Simulation summary

Compound	Symmetry	System	measured	Method	Remark	Result
tantalum disulfide (TaS2)	R-3m	free-standing 2D crystal, 1L	TaS2 (P63/mmc): work function = 5.6 eV	r2SCAN+rVV10	-	work function 5.1 eV
FeNbSe4	Cm	free-standing 2D crystal, layer count 2	-	MACE-MPA-0 (machine-learned potential)	doubtful: it includes the strain energy of another functional's geometry	cleavage energy 0.0 J/m²
titanium monosilicide (TiSi)	Cmmm	-	-	PBE	-	volume 15 Å³ per atom
MnZn4Se5(11-20) slab	R3m	film 6.1 angstroms in thickness	-	r2SCAN	-	electron affinity 4.0 eV